With RPBE, we obtain for cubic ScF3 a theoretical widest gap near the Fermi level of 6.188 eV and a theoretical gap between filled and empty levels of 6.188 eV.
When Ga2PAs (alloy, F-43m) is measured, the band gap is 2.0 eV (300 K). Calculations on CuPt-ordered Ga2PAs (space group R3m) with PBE yield a theoretical widest gap near the Fermi level of 0.431 eV and a theoretical gap between filled and empty levels of 0.431 eV.
Calculations on Al_Si (site 1 of 4) in HfSiC2 (space group Cm, No. 8) (substituted fraction x = 1/12) with PBE yield a theoretical widest gap near the Fermi level of 0.747 eV and a theoretical gap between filled and empty levels of 0.000 eV.
Calculations on InGa2AlP4 (space group P-4m2, No. 115) with r2SCAN+rVV10 yield a theoretical widest gap near the Fermi level of 1.688 eV and a theoretical gap between filled and empty levels of 1.688 eV.